HSE06 run on PdFeOTe in P4/nmm, -1% [110] uniaxial strain (remark: doubtful: it relaxed to a cell whose proportions differ from the given one's by over 8%) finished: magnetization M = 1.12 μB per atom
LDA run on Sc2Te in I4/mmm, -3% biaxial strain parallel to (001) finished: density of states within about 0.2 eV of the Fermi energy = 0.795 states/eV per atom, strain energy per atom = 18.83 meV/atom, half-trace of the in-plane stress tensor (compression negative) = -5.186 GPa
LAK run on Cu2CdGeSSe3 in Cm finished: reciprocal of the direction-averaged inverse hole effective mass = 0.273 m₀
HSE06 run on ZnCd2S3 in P-3m1 finished: calculated energy band gap = 1.04 eV
HSE06 run on lithium orthophosphate in I-42m finished: average volume per atom = 9.6 Å³ per atom [measured: Li3PO4 (Pnma): volume 9.83 Å³/atom (diffraction)]
HISS run on HfPd2In in Fm-3m finished: single-crystal elastic constant C44 = 76.81 GPa, Poisson's ratio (Voigt–Reuss–Hill average) = 0.363
PBEsol run on W2NbSb in P42/mmc, with the lattice vectors of Ta2NbSb finished: room-temperature resistivity = 28.2 uOhm cm
HSE03 run on WAuSe4 in P2/m finished: calculated energy band gap = 0.00 eV